Simulation summary

PbAg2GeCl6 (R3) by GGA-PBEsol (remark: without LO-TO splitting) → highest Γ-point phonon frequency 242 1/cm
Ba10SrLa (I4/mmm) by r²SCAN (remark: without LO-TO splitting) → highest Γ-point phonon frequency 86 1/cm
PbN3Cl (P21/m) by SevenNet-l3i5 (machine-learned potential) (remark: doubtful: it relaxed to a cell whose proportions differ from the given one's by over 8%; without LO-TO splitting) → highest Γ-point phonon frequency 2158 1/cm
Ta5Ni2 (I4/mmm) by r²SCAN (remark: without LO-TO splitting) → highest Γ-point phonon frequency 216 1/cm
V2ZrBaO8 (P-3m1) by HISS+SOC (remark: without LO-TO splitting) → highest Γ-point phonon frequency 1034 1/cm
Zr2CaSrO6 (Pmc21) by r²SCAN (remark: without LO-TO splitting) → highest Γ-point phonon frequency 778 1/cm
Zr4PdAg (Cmmm) by MACE-MPA-0 (machine-learned potential) (remark: without LO-TO splitting) → highest Γ-point phonon frequency 208 1/cm
In5PAs4 (I-4m2), +2.4% biaxial strain in the (001) plane, other dimensions held by SevenNet-l3i5+D3(BJ) (machine-learned potential) (remark: without LO-TO splitting) → highest Γ-point phonon frequency 306 1/cm
HgO (mercury monoxide) (Pmmn) by GGA-PBEsol (remark: without LO-TO splitting) → highest Γ-point phonon frequency 665 1/cm
GaAs (gallium monoarsenide) (I4mm) by r²SCAN (remark: without LO-TO splitting) → highest Γ-point phonon frequency 234 1/cm [measured: GaAs (F-43m): highest zone-centre phonon = 268.2 cm⁻¹ (far-infrared ellipsometry)]
chalcopyrite silver selenogallate (I-42d), P = 6 GPa by GGA-PBEsol (remark: without LO-TO splitting) → highest Γ-point phonon frequency 273 1/cm [measured: AgGaSe2 (I-42d) at ambient pressure: highest zone-centre phonon = 252 cm⁻¹ (by infrared spectroscopy)]
GaRe2C (P63/mmc) by r²SCAN (remark: without LO-TO splitting) → highest Γ-point phonon frequency 664 1/cm